Q: What does rSCAN give for Bi2O6RuSc [R3, rhombohedral]?
A: The magnetic moment is 0.10 μB per atom.

Task: estimate the DFT (LDA) result for S2Se2TaW [P-6m2, hexagonal].
Answer: density of states within about 0.2 eV of the Fermi level 0.460 states/eV per atom

Q: What does MACE-MPA-0 (machine-learned potential) give for N2TiZr [P4/mmm, tetragonal] (+2.4% isotropic strain within the (001) plane)?
A: The volume is 11.5 Å³ per atom.

In the lab, O2Sn (P42/mnm) shows a volume of 11.91 Å³/atom (diffraction).
Q: What does AM05 give for rutile O2Sn [P4_2/mnm, tetragonal]?
A: The volume is 12.2 Å³ per atom.

Task: estimate the DFT-r2SCAN result for AuCrS2 [R-3m, rhombohedral].
Answer: magnetic moment 0.00 μB per atom

Q: What does DFT-PBE give for Co2RuTa [P4/mmm, tetragonal]?
A: The formation energy is -0.21 eV per atom.

Experiment gives unstrained BaTiO3 (P4mm) a volume of 12.86 Å³/atom (diffraction).
Q: What does WC give for tetragonal BaTiO3 [P4mm] (+0.5% biaxial strain in the (100) plane)?
A: The volume is 12.8 Å³ per atom.

Q: What does PBE+D3(BJ) give for Mo2Se3Te [P3m1, trigonal] (-1.5% uniaxial strain parallel to [0001])?
A: The lowest optical phonon at the zone centre (negative if imaginary) is 34.12 cm⁻¹.